Calculated properties

Mo₄HfSiN₂ in P6̄m2, hexagonal was studied in SevenNet-0 (machine-learned potential), where its elastic stiffness coefficient c44 equals 44.65 GPa, its Poisson's ratio (Hill) equals 0.371, its polycrystalline longitudinal sound velocity equals 4.624 km/s, its polycrystalline shear wave velocity equals 2.093 km/s and its θD from elastic constants equals 293.5 K.
Ta6ZrRu in I4/mmm was studied in PET-MAD-S 1.6 (machine-learned potential), where its elastic stiffness coefficient c44 equals 60.66 GPa, its Poisson's ratio (Hill) equals 0.339, its polycrystalline longitudinal sound velocity equals 3.902 km/s, its polycrystalline shear wave velocity equals 1.926 km/s and its θD from elastic constants equals 246.6 K.
Nb₃Co₈Pt in P3m1, trigonal was studied in PET-OMat-S (machine-learned potential), where its elastic stiffness coefficient c44 equals 78.17 GPa, its Poisson's ratio (Hill) equals 0.292, its polycrystalline longitudinal sound velocity equals 5.409 km/s, its polycrystalline shear wave velocity equals 2.933 km/s and its θD from elastic constants equals 418.5 K.
Within PBEsol, CoAg₇ in Fm3̄m, cubic (at the lattice parameters of CoPd₇) is found to have an elastic stiffness coefficient c44 of 97.64 GPa, a largest atomic spin magnetic moment of 1.291 μB, a Poisson's ratio (Hill) of 0.375, a polycrystalline longitudinal sound velocity of 5.102 km/s, a polycrystalline shear wave velocity of 2.279 km/s and a θD from elastic constants of 316.3 K.
ZrSiO4 in I41/amd was studied in SevenNet-0 (machine-learned potential), where its elastic stiffness coefficient c44 equals 86.17 GPa, its Poisson's ratio (Hill) equals 0.305, its polycrystalline longitudinal sound velocity equals 8.493 km/s, its polycrystalline shear wave velocity equals 4.495 km/s and its θD from elastic constants equals 666.1 K. Experiment gives it a C44 of 113.6 GPa (ultrasonic pulse superposition and phase comparison), a Poisson's ratio of 0.25 (zircon, 298 K), a longitudinal speed of sound of 8.935 km/s (zircon, single crystal, 298 K, Hill average from single-crystal elastic constants, ultrasonic pulse), a transverse speed of sound of 4.828 km/s (zircon, single crystal, 298 K, Hill average from single-crystal elastic constants, ultrasonic pulse) and a Debye temperature of 718 K (single crystal, from elastic constants, mean sound speed from measured single-crystal elastic constants).
Within MACE-MPA-0 (machine-learned potential), Nb2CoAl3 in R-3m is found to have an elastic stiffness coefficient c44 of 92.92 GPa, a Poisson's ratio (Hill) of 0.252, a polycrystalline longitudinal sound velocity of 6.851 km/s, a polycrystalline shear wave velocity of 3.943 km/s and a θD from elastic constants of 527.4 K.
CaMg₆La in P6̄m2, hexagonal was studied in MACE-MPA-0 (machine-learned potential), where its elastic stiffness coefficient c44 equals 14.63 GPa and its Poisson's ratio (Hill) equals 0.406.
Within MACE-MPA-0 (machine-learned potential), Sn4CdSe2Te3 in R3m is found to have an elastic stiffness coefficient c44 of 14.36 GPa, a Poisson's ratio (Hill) of 0.326, a polycrystalline longitudinal sound velocity of 2.845 km/s, a polycrystalline shear wave velocity of 1.445 km/s and a θD from elastic constants of 155.3 K.
Ni8Zn in I4/mmm was studied in MACE-MPA-0 (machine-learned potential), where its elastic stiffness coefficient c44 equals 123.3 GPa, its Poisson's ratio (Hill) equals 0.313, its polycrystalline longitudinal sound velocity equals 5.807 km/s, its polycrystalline shear wave velocity equals 3.030 km/s and its θD from elastic constants equals 452.0 K.
ZnMnSi in P4/nmm, tetragonal was studied in SevenNet-0 (machine-learned potential) (remark: not the ground state), where its elastic stiffness coefficient c44 equals 9.28 GPa, its Poisson's ratio (Hill) equals 0.404, its polycrystalline longitudinal sound velocity equals 4.535 km/s, its polycrystalline shear wave velocity equals 1.819 km/s and its θD from elastic constants equals 255.4 K.
Sn₄GePb₃ in P3m1, trigonal was studied in MACE-MPA-0 (machine-learned potential), where its elastic stiffness coefficient c44 equals 9.95 GPa, its Poisson's ratio (Hill) equals 0.360, its polycrystalline longitudinal sound velocity equals 2.653 km/s, its polycrystalline shear wave velocity equals 1.242 km/s and its θD from elastic constants equals 125.7 K.
Within PET-OMat-S (machine-learned potential), Mg5Sn3 in P4/mmm (on the lattice of Cd5Sn3) is found to have an elastic stiffness coefficient c44 of 6.32 GPa, a Poisson's ratio (Hill) of 0.388, a polycrystalline longitudinal sound velocity of 3.559 km/s, a polycrystalline shear wave velocity of 1.520 km/s and a θD from elastic constants of 174.8 K.